Simulation summary

Formula; Space group; Case; Method; Remark; Result; experiment
SnZrSSe₃; P3m1, trigonal; -; optB88-vdW; -; calculated direct gap Eg,dir 0.965 eV; -
In₂S₂Se; Imm2, orthorhombic; -; r2SCANh; -; calculated direct gap Eg,dir 1.304 eV; -
Mg₂CdHgZn₂Te₆; P2, monoclinic; -; LDA; -; calculated direct gap Eg,dir 0.333 eV; -
CuPt-ordered GaAlAs2; R3m; -0.75% biaxial strain in the (0001) plane; GW (G₀W₀@HSE06); -; calculated direct gap Eg,dir 2.245 eV; -
GeS2; P42/nmc; +1.2% shear strain between [100] and [001]; HSE06+D3(BJ); -; calculated direct gap Eg,dir 2.550 eV; -
stibnite antimony sulfide; -; +1% uniaxial strain parallel to [001]; PBEsol0; -; calculated direct gap Eg,dir 2.719 eV; unstrained Sb2S3 (Pnma): smallest direct gap = 1.72 eV (single crystal, optical absorption)
BaSi4O9; C2; -; DSH; -; calculated direct gap Eg,dir 8.272 eV; -
BeZn₃S₄; P4̄3m, cubic; +1.6% uniaxial strain parallel to [001]; PBEsol; -; calculated direct gap Eg,dir 2.723 eV; -
RbInSe; Cmcm; -1% uniaxial strain along [010]; r2SCANh; -; calculated direct gap Eg,dir 0.611 eV; -
In2O3; C2/m; on the lattice of Y2O3; PBE0; -; calculated direct gap Eg,dir 2.208 eV; In2O3 (Ia-3): optical gap = 3.75 eV (direct, undoped)
full-Heusler NbFe2Al; Fm-3m; +1% biaxial strain in the (110) plane; HSE06; -; "calculated direct gap Eg,dir 1.023 eV; strain energy per atom 3.705 meV atom⁻¹; mean in-plane stress (negative in compression) 5.002 GPa"; -
MgTiIrGa; F-43m; +2% uniaxial strain along [111], other dimensions held; LDA; -; calculated direct gap Eg,dir 1.049 eV; -
ordered InGa₀.₅Al₀.₅Sb₀.₅As₂.₅; Cm, monoclinic; +3% uniaxial strain parallel to [001]; PBEsol; doubtful: the gap is so narrow that the bands may be crossed or inverted; calculated direct gap Eg,dir 0.686 eV; -
GeP; P-3m1; on the lattice of SiP; HSE06; -; calculated direct gap Eg,dir 2.304 eV; unstrained GeP (C2/m): band gap = 0.9 eV
ordered Hg₀.₆Cd₀.₄Se; R3m, rhombohedral; -; HSE06; -; calculated direct gap Eg,dir 0.308 eV; -
Ag2ZnSnS3Se; P1; -; HSEsol; -; calculated direct gap Eg,dir 1.429 eV; -
ordered Mg₀.₂₅Cd₀.₇₅Te; I4̄2m, tetragonal; -; PBEsol; -; calculated direct gap Eg,dir 1.074 eV; -
Rb₂TeO₄ (rubidium tellurate); I4/mmm, tetragonal; -; HSE06; -; calculated direct gap Eg,dir 3.670 eV; -
SrPbF₆ (strontium hexafluoroplumbate); Fm3̄m, cubic; using the SrThF₆ cell parameters; r2SCAN+SOC; -; calculated direct gap Eg,dir 4.188 eV; -
ZrAs₂O₆F₂; P3̄m1, trigonal; external pressure of 4 GPa; r2SCAN0; -; calculated direct gap Eg,dir 6.869 eV; -
LaLuCu2O2Te2; P4mm; -; HSE06; -; calculated direct gap Eg,dir 2.135 eV; -
GaAl₂P₂Sb; I4̄m2, tetragonal; external pressure of 1 GPa; DD-RSH-CAM; -; calculated direct gap Eg,dir 1.728 eV; -
KTe (dipotassium ditelluride); P6₃/mmc, hexagonal; -; PBEsol; -; calculated direct gap Eg,dir 0.625 eV; -
Rb2AlH5; P4/mmm; on the lattice of Cs2AlH5; evGW0@r2SCAN; -; calculated direct gap Eg,dir 5.188 eV; -